Pt3Ni2 in C2/m, on the lattice of Rh3Ni2 by PET-OMat-S (machine-learned potential) (remark: without LO-TO splitting) => maximum zone-center phonon frequency (no LO-TO splitting) 252 1/cm
CdGeN2 in R-3m, rhombohedral by PET-OMAD-S (machine-learned potential) (remark: without LO-TO splitting) => maximum zone-center phonon frequency (no LO-TO splitting) 912 1/cm
Sr2MgS3 in P-3m1, trigonal by r2SCAN (remark: without LO-TO splitting) => maximum zone-center phonon frequency (no LO-TO splitting) 316 1/cm
ceria (CeO2) in Fm-3m, cubic by PBEsol (remark: without LO-TO splitting) => maximum zone-center phonon frequency (no LO-TO splitting) 436 1/cm [measured: highest zone-centre phonon 464 cm⁻¹ (cubic fluorite, ceramic, 300 K, Raman scattering)]
Pt5Pb3 in Cmmm, on the lattice of Rh5Pb3 by PBEsol (remark: without LO-TO splitting) => maximum zone-center phonon frequency (no LO-TO splitting) 176 1/cm
LaRu2GeP in I4mm, tetragonal, +2% (001) biaxial strain by PBEsol (remark: without LO-TO splitting) => maximum zone-center phonon frequency (no LO-TO splitting) 343 1/cm
WSTe in R3m, rhombohedral, external pressure of 2 GPa by rev-vdW-DF2 (remark: without LO-TO splitting) => maximum zone-center phonon frequency (no LO-TO splitting) 390 1/cm
BeCd3S4 in P-43m, +1% biaxial strain in the (001) plane by BLYP+D3(BJ) (remark: without LO-TO splitting) => maximum zone-center phonon frequency (no LO-TO splitting) 478 1/cm
Sc2Pd2LiAu in Amm2 by r2SCAN (remark: without LO-TO splitting) => maximum zone-center phonon frequency (no LO-TO splitting) 414 1/cm
half-Heusler VFeSb, -0.8% (001) biaxial strain by PBEsol (remark: without LO-TO splitting) => maximum zone-center phonon frequency (no LO-TO splitting) 290 1/cm
HfAuSn in F-43m, cubic by optB88-vdW (remark: without LO-TO splitting) => maximum zone-center phonon frequency (no LO-TO splitting) 141 1/cm
PtSO4 in I-4 by PET-MAD-S 1.6 (machine-learned potential) (remark: without LO-TO splitting) => maximum zone-center phonon frequency (no LO-TO splitting) 1018 1/cm
CoAgTe4 in P2/m, monoclinic, external pressure of 1 GPa by SevenNet-l3i5 (machine-learned potential) (remark: without LO-TO splitting) => maximum zone-center phonon frequency (no LO-TO splitting) 231 1/cm
Rb3AuI2 in Immm, orthorhombic by SG4 (remark: without LO-TO splitting) => maximum zone-center phonon frequency (no LO-TO splitting) 78 1/cm
CdZnTe2 in Pmc21, orthorhombic, +1.5% [100]/[001] shear strain by PBEsol (remark: without LO-TO splitting) => maximum zone-center phonon frequency (no LO-TO splitting) 179 1/cm
Ta6GeSi2 in P-62m, hexagonal by PET-OMat-S (machine-learned potential) (remark: without LO-TO splitting) => maximum zone-center phonon frequency (no LO-TO splitting) 370 1/cm